Calculated properties

When an atomically thin sheet of tungsten(IV) sulfide (P6_3/mmc) (N = 2 layers) is calculated with rev-vdW-DF2, the E_vac − E_CBM is 4.0 eV. When WS2 (R3m) is measured, the electron affinity is 3.62 eV (film, 1 layer, inverse photoemission with UPS).

When Hf2SSe2Te (P3m1) is calculated with DFT (r2SCAN) (remark: doubtful), the D(E) averaged from about 0.4 eV below to about 0.4 eV above EF is 0.119 states/eV per atom.